DFT results

yttrium indium nitride (Y$_3$InN$_4$) (Cmmm) by DFT-r2SCAN => crystallographic density D$_x$ 6.397 g/cm3, average nearest-neighbor distance ⟨d$_{NN}$⟩ 2.400 Å
NaCl-type mercury sulfide by PBE+D3(BJ) => crystallographic density D$_x$ 9.366 g/cm3, average nearest-neighbor distance ⟨d$_{NN}$⟩ 2.742 Å, lattice constant a 5.485 Å, minimum pair distance r$_{min}$ around Hg sites 2.742 Å; vs experiment: HgS (phase not stated): density 7.73 g/cm³
lithium zinc phosphide (F$\bar{4}$3m), +1.5% axial strain in the [110] direction by DFT-PBEsol => crystallographic density D$_x$ 3.720 g/cm3, average nearest-neighbor distance ⟨d$_{NN}$⟩ 2.454 Å, d$_{min}$(Zn–first shell) 2.452 Å, maximum distance from Zn to its first-shell neighbors 2.478 Å, mean lateral strain ε$_{lat}$ -0.265 %
LiCl (P63mc) by DFT-r2SCAN => crystallographic density D$_x$ 1.737 g/cm3, average nearest-neighbor distance ⟨d$_{NN}$⟩ 2.359 Å, lattice constant a 3.886 Å, cell length c 6.197 Å, minimum pair distance r$_{min}$ around Li sites 2.359 Å; vs experiment: LiCl (Fm-3m): density 2.1 g/cm³ (298 K); LiCl (P63mc): a = 3.852, c = 6.118 Å (film, 223 K, powder X-ray diffraction)